First-principles data

[PBE] As2 O6 Pb1 (space group P-31m, trigonal): volume per atom = 13.3 A^3/atom
[PBE] In2 N5 Sc3 (space group I4/mmm, tetragonal), +0.75% [001] uniaxial strain: volume per atom = 12.2 A^3/atom
[PET-OMAD-S (machine-learned potential)] TaVO5 (space group Pm): volume per atom = 12.4 A^3/atom [observed: TaVO5 (Pnma): volume 16.19 Å³/atom (diffraction)]
[r2SCAN+rVV10] 2H-SnS2: volume per atom = 23.0 A^3/atom